Calculated properties

* CaLaAsTe [R3m, rhombohedral]: PET-OMAD-S (machine-learned potential) (remark: without LO-TO splitting) highest phonon wavenumber at q = 0 (without LO–TO splitting) 192 cm⁻¹
* Ra2SrWO6 [C2/m]: DFT-r2SCAN (remark: without LO-TO splitting) highest phonon wavenumber at q = 0 (without LO–TO splitting) 814 cm⁻¹
* CeSH [P63/mmc, hexagonal]: DFT-PBEsol (remark: without LO-TO splitting) highest phonon wavenumber at q = 0 (without LO–TO splitting) 1141 cm⁻¹
* ScVO4 [I41/amd, tetragonal], constrained to the DyVO4 lattice: DFT-r2SCAN (remark: without LO-TO splitting) highest phonon wavenumber at q = 0 (without LO–TO splitting) 839 cm⁻¹; vs experiment: unstrained ScVO4 (I41/amd): highest zone-centre phonon 914.2 cm⁻¹ (powder, Raman)